Calculated properties

With GGA-PBE, we obtain for a neutral Li interstitial defect (Li_i) in rhombohedral lanthanum orthochromite (supercell of 30 atoms) a largest shift of a host atom of 0.489 Å.

With revPBE, we obtain for cubic GaAs a calculated band gap of 0.58 eV. As measured, it has a band gap of 1.42 eV (300 K, bulk).

Calculations on the (001) surface of fcc Co (19.3 Å thin film) with DFT-LDA yield a magnetic moment of 1.58 μB per atom.

Calculations on the (010) surface of monoclinic MoAg (P2<sub>1</sub>/m, #11) (12.3 Å thin film) with r²SCAN+SOC (remark: doubtful: it includes the strain energy of another functional's geometry) yield a surface energy of 1.94 J/m².

With GGA-PBEsol, we obtain for a neutral zirconium vacancy in hexagonal Zr<sub>3</sub>O (P6<sub>3</sub>22, #182) (cell size N<sub>atoms</sub> = 24) a density of states within about 0.4 eV of the Fermi level of 0.767 states/eV per atom.

Calculations on alpha-quartz SiO<sub>2</sub> with HSE06@PBE yield a calculated smallest direct gap of 7.985 eV. In experiments on SiO2 (P42/mnm), the optical gap is 8.75 eV (single crystal, 290 K, optical absorption threshold).

Calculations on the (11-20) surface of In3Al2P5 (R3m) (8.2 Å film) with GGA-PBE yield an ionization energy of 5.45 eV.

With PET-MAD-S 1.6 (machine-learned potential), we obtain for tetragonal ordered K<sub>0.5</sub>Na<sub>1.5</sub>Ga<sub>3</sub> (I4mm, #107) a formation energy of -0.17 eV per atom.

Calculations on the (010) surface of NbV (Cmmm) (9.3 Å film) with GGA-PBE yield a density of states within about 0.2 eV of the Fermi level of 1.512 states/eV per atom.

With GGA-PBEsol, we obtain for the (11-20) surface of FePtNi (P3m1) (5.3 Å film) a density of states within about 0.2 eV of the Fermi level of 1.111 states/eV per atom, a spin polarisation near the Fermi level of -61.49 % and a largest spin moment on one atom of 3.024 μB.

With PET-OMat-S (machine-learned potential), we obtain for monoclinic PtFeCo<sub>3</sub>Ni<sub>3</sub> (C2/m, #12) a bulk modulus of 203 GPa.

With r²SCAN, we obtain for Ge substituting for Sb (next to 4 Al) in GaAl5P4Sb2 (P1) (1 in 4) a lattice constant a of 3.909 Å, a lattice constant b of 6.635 Å, a lattice constant c of 10.66 Å, a mean distance from the doped site to its 4 nearest neighbours of 2.437 Å and a change in volume per atom of -2.369 %.

Calculations on the (100) surface of tetragonal Cr<sub>2</sub>Tl (I4/mmm, #139) (7.6 Å thin film) with GGA-PBEsol (remark: doubtful) yield a calculated band gap of 0.00 eV.

Calculations on the (010) surface of monoclinic AgInSn (Cm, #8) (10.6 Å thin film) with GGA-PBE (remark: doubtful) yield a density of states within about 0.2 eV of the Fermi level of 0.383 states/eV per atom.

With MACE-MPA-0 (machine-learned potential), we obtain for Pt2InAs (Pmn21) (remark: without LO-TO splitting) a highest zone-center phonon of 206 cm⁻¹.

Calculations on As substituting for Se (site 4 of 5) in Hf3SSe5 (P3m1) (5% As) with PBE+D3(BJ) (remark: doubtful) yield a net spin moment of the cell of 0.331 μB and a largest spin moment on one atom of 0.042 μB.

Calculations on a neutral aluminum vacancy (site 4 of 4) in monoclinic Ga<sub>4</sub>Al<sub>4</sub>P<sub>3</sub>As<sub>5</sub> (Pm, #6) (cell size N<sub>atoms</sub> = 32) with r²SCAN yield a largest spin moment on one atom of 0.238 μB.

With GGA-PBE, we obtain for a neutral carbon vacancy (next to 4 Ta and 2 Ti) in tetragonal TaTiC<sub>2</sub> (P4/mmm, #123) (cell size N<sub>atoms</sub> = 32) a mean outward shift of the defect site's first shell of neighbours of 0.092 Å and a largest shift of a host atom of 0.094 Å.

Calculations on an atomically thin sheet of monoclinic ScBiSb<sub>2</sub>Te<sub>6</sub> (Cm, #8) (3-layer slab) with DFT-LDA (remark: doubtful) yield an electron affinity of 5.71 eV.

Calculations on In3Al2GaS3Se3 (Cm) with PET-OMat-S+D3(BJ) (machine-learned potential) yield a volume of 25.1 Å³ per atom.

Calculations on V substituting for Ti in TiAl (C2/m) (1 in 18) with GGA-PBEsol yield a density of states within about 0.4 eV of the Fermi level of 0.682 states/eV per atom.

With r²SCAN+D3(BJ), we obtain for monoclinic In<sub>2</sub>AlP<sub>3</sub> (Cc, #9) a calculated smallest direct gap of 1.894 eV.

Calculations on monoclinic ScInAl<sub>2</sub>N<sub>4</sub> (Pm, #6) with GGA-PBEsol yield a calculated band gap of 2.18 eV.

Calculations on the (010) surface of TiO<sub>2</sub>-II (Pbcn, #60) (10.9 Å thin film) with GGA-PBE yield a calculated band gap of 2.69 eV. In experiments on TiO2 (Pbcn), the optical gap is 3.18 eV (nanostructure, roughly, taken as an indirect gap, at an unstated temperature, by EELS and diffuse reflectance, on a nanocrystalline powder).

Calculations on a neutral carbon vacancy (site 1 of 2) in 4H-SiC (P6<sub>3</sub>mc, #186) (72-atom simulation cell, Si-rich chemical potentials) with SevenNet-l3i5 (machine-learned potential) yield a formation energy of 2.17 eV.

Calculations on the (001) surface of Mo2C (Pbcn) (5.2 Å film) with GGA-PBE yield a surface energy of 2.83 J/m².

With DFT-LDA, we obtain for Sc substituting for Al in AlN (F-43m) (1 in 27) a calculated widest gap near the Fermi level of 3.206 eV and a calculated gap between filled and empty levels of 3.206 eV. Experimentally, undoped AlN (zincblende, F-43m) has a band gap of 5.34 eV.

With vdW-DF2, we obtain for an atomically thin sheet of GaS an ionization energy of 6.44 eV.

Calculations on rhombohedral Ga<sub>6</sub>As<sub>5</sub>Sb (R3, #146) with GGA-PBE (remark: doubtful: it includes the strain energy of another functional's geometry) yield a formation energy of -0.28 eV per atom.

With GGA-PBE, we obtain for trigonal MnFeNi (P3m1, #156) a density of states within about 0.2 eV of the Fermi level of 1.268 states/eV per atom and a mean Fermi velocity of 2.816 10⁵ m/s.

With MS2, we obtain for Sc3InN4 (R-3m) a calculated band gap of 0.99 eV.

With DFT-LDA, we obtain for the neutral oxygen interstitial in cubic NaLiSiH<sub>6</sub> (F-43m, #216) (cell size N<sub>atoms</sub> = 36) a calculated widest gap near the Fermi level of 1.473 eV and a calculated gap between filled and empty levels of 1.473 eV.